columbite CoNb2O6: theory against experiment

Density. Calculations give 5.52 g/cm³ with r²SCAN+U. Measurements give 5.56 g/cm³.

Static dielectric constant. Calculations give 24.2 with HSE06, 35 with RPBE, 33.8 with revPBE, 25.5 with B3LYP, 24.1 with r²SCAN+D4, with HSE06's ε∞, 24.1 with r²SCAN+D3, with HSE06's ε∞, 24.5 with r²SCAN, with HSE06's ε∞, 22.6 with HSEsol, 28.1 with PBE+U, 32.4 with BLYP, 23.7 with r²SCAN+rVV10, with HSE06's ε∞, 24 with PBE0, 23.9 with r²SCAN+U, with HSE06's ε∞ and 31.2 with PBE. Experiment gives 20.5 (ceramic, microwave frequency), 22 (ceramic, at 6.7 GHz) and 18.4 (298 K, component 11, at 5-500 kHz).

Volume. Calculations give 11.53 Å³/atom with PBE, 11.34 Å³/atom with HSE06, 11.93 Å³/atom with RPBE, 11.26 Å³/atom with r²SCANh, 11.34 Å³/atom with PBE0, 11.18 Å³/atom with r²SCAN+rVV10, 11.4 Å³/atom with r²SCAN+U, 11.03 Å³/atom with PBEsol, 11.82 Å³/atom with revPBE, 11.21 Å³/atom with r²SCAN+D4, 11.03 Å³/atom with HSEsol, 11.95 Å³/atom with BLYP, 11.29 Å³/atom with r²SCAN and 11.72 Å³/atom with PBE+U. Measurements give 11.32 Å³/atom (diffraction).